Formula & Space group & Case & Functional & V/N [Å³ per atom] & observed \\
\hline
ordered Mg₀.₂Zn₀.₈Se₀.₄Te₀.₆ & I-4m2, tetragonal & uniaxial strain ε = +2.4% along [001] & HSE06 & 27.5 & - \\
AuLi₂Zn & F-43m, cubic & - & PET-OMat-S (machine-learned potential) & 15.1 & - \\
ordered PbZnS₁.₅Te₀.₅ & R3m, rhombohedral & - & PBEsol & 26.7 & - \\
CuGePO & R3m, rhombohedral & - & r²SCAN & 15.7 & - \\
Eu₂Cu₂In & Immm, orthorhombic & - & PBEsol & 22.2 & - \\
NbIrCoAl & F-43m & - & r²SCAN & 14.4 & - \\
HfNbZnC & P-3m1, trigonal & - & HSE06 & 15.6 & - \\
MnFePtGa & F-43m, cubic & - & BLYP & 14.1 & - \\
CaMg2S3 & Immm & - & HSE06 & 19.4 & - \\
NbRh & P2₁/m, monoclinic & - & PBEsol & 15.5 & NbRh (P4/mmm): volume = 15.38 Å³/atom (diffraction) \\
NiRu₃Cu₈ & P-3m1, trigonal & - & PBEsol & 11.9 & - \\
Li₃RhO₄ & Cmmm, orthorhombic & biaxial ε∥ = -1%, (010) plane & r2SCAN+D3(BJ) & 8.5 & - \\
WRu₂Cu & Fm-3m, cubic & - & PBEsol & 13.6 & - \\
MgPbCdCuTe₄ & P2/m, monoclinic & - & MACE-MPA-0 (machine-learned potential) & 29.5 & - \\
WPtAg & P4/nmm, tetragonal & biaxial ε∥ = -2.4%, (001) plane & HSEsol & 15.2 & - \\
LaZrCo₂Ge₂ & P-3m1, trigonal & - & MACE-MPA-0 (machine-learned potential) & 18.6 & - \\